First-principles data

Q: What does DFT (PBEsol) give for GaAlNP (P3m1) (ε_[11-20] = +2.4%, uniaxial)?
A: The average Poisson strain is -0.668 %.

Q: What does PET-MAD-S 1.6 (machine-learned potential) give for ZnGeN2 (P21/c) (ε_[100] = +2%, uniaxial)?
A: The volume is 12.1 A^3/atom.
In the lab, unstrained ZnGeN2 (Pna21) shows a volume of 11.40 Å³/atom (diffraction).

Task: estimate the r2SCAN meta-GGA result for SrCr2As2 (I4/mmm) (ε_[001] = +3.6%, uniaxial) (remark: doubtful: it relaxed to a cell whose proportions differ from the given one's by over 8%).
Answer: magnetic moment per atom 0.00 μ_B/atom

Task: estimate the DFT (PBEsol) result for ordered Cd0.5Zn0.5Te (I4/mcm).
Answer: average DOS within approximately ±0.2 eV of the Fermi level 0.525 states/eV per atom

Q: What does DFT (PBE) give for BaSrF4 (Imma)?
A: The formation energy is -3.89 eV per atom.

Q: What does HSE06 hybrid DFT give for a sheet of MnBr2 (remark: not the ground state)?
A: The highest spin moment of any atom is 4.570 μB.

Q: What does r2SCAN meta-GGA give for SrPbRu2O6 (I-42m)?
A: The average DOS within approximately ±0.2 eV of the Fermi level is 0.291 states/eV per atom, the spin polarization P close to the Fermi level is -73.33 % and the highest spin moment of any atom is 1.454 μB.

Task: estimate the r2SCAN meta-GGA result for L12 Ni3Mn (Pm-3m) (remark: doubtful).
Answer: avg. Fermi velocity vF 4.628 10⁵ m/s

Q: What does PET-OMAD-S (machine-learned potential) give for MgCdZnO3 (P3m1) (ε_[0001] = +4.5%, uniaxial)?
A: The volume is 13.4 A^3/atom.

Task: estimate the DFT (PBEsol) result for tetragonal MoGe2 ((001) in-plane biaxial strain of -0.5%).
Answer: volume 14.7 A^3/atom
In experiments on unstrained MoGe2 (Pnma), the volume is 15.65 Å³/atom (diffraction).

Task: estimate the MACE-MPA-0 (machine-learned potential) result for KBiZr2Se6 (P4/mmm) (remark: without LO-TO splitting).
Answer: ω_max(Γ) 229 cm⁻¹

Task: estimate the DFT-LDA result for ordered PbSe0.5Te0.5 (P4mm) (ε_[001] = +1%, uniaxial).
Answer: lowest zone-centre optic mode frequency (negative when imaginary) -25.55 cm⁻¹